Calculated properties

Formula, Space group, observed, Method, Average volume per atom [A^3/atom]
Pr2USe5, "Pnma, #62", -, r²SCAN+rVV10, 25.9
HgIn2NpBr6, R3, -, r²SCAN+rVV10, 38.9
CsRb2CuCl5, "I422, #97", -, r²SCAN+U+rVV10, 30.5
Y3SbAs2, "Immm, #71", -, r²SCAN+rVV10, 26.1
Y6ZnBi2, P-62m, -, r²SCAN+rVV10, 28.6
GaSe2, "P-1, #2", -, r²SCAN+rVV10, 25.6
AgCrGeSe3, "Cmcm, #63", -, r2SCAN, 22.0
Ca4YbO(BO3)3, "Cm, #8", -, r2SCAN, 12.2
K2CuZnF6, "P4/mmm, #123", -, r2SCAN, 13.1
Sc4Pt5Al, "P4/mmm, #123", -, r2SCAN, 17.1
apatite-type Ba5Os3O15Cl, -, -, r2SCAN, 17.0
ScHf3, "P63/mmc, #194", -, r2SCAN, 22.6
Y3Fe3Bi, "P63/m, #176", -, r2SCAN, 23.1
Li2YSbS4, "Imma, #74", -, r2SCAN, 20.6
Ti4Ni2Pt3, C2/m, -, r2SCAN, 14.5
YPdPtIn, "P-6m2, #187", -, r2SCAN, 20.2
ordered Cs0.5Li0.5MgCl3, "C2/c, #15", -, r²SCAN+rVV10, 30.5
CsUTe6, Pnma, -, r²SCAN+rVV10, 36.9
NbO2F, "Ima2, #46", -, r2SCAN, 15.0
BaMgAg2Zn2, "P-3m1, #164", -, r2SCAN, 23.2
Na3AsSO3·7H2O, P21, volume 10.14 Å³/atom (diffraction), r2SCAN, 10.0
GdYN2, "R-3m, #166", -, r2SCAN, 15.0
Pr4O4S3, "Amm2, #38", -, r2SCAN, 19.6
Ag2ZnAl, "Cm, #8", -, r2SCAN, 15.9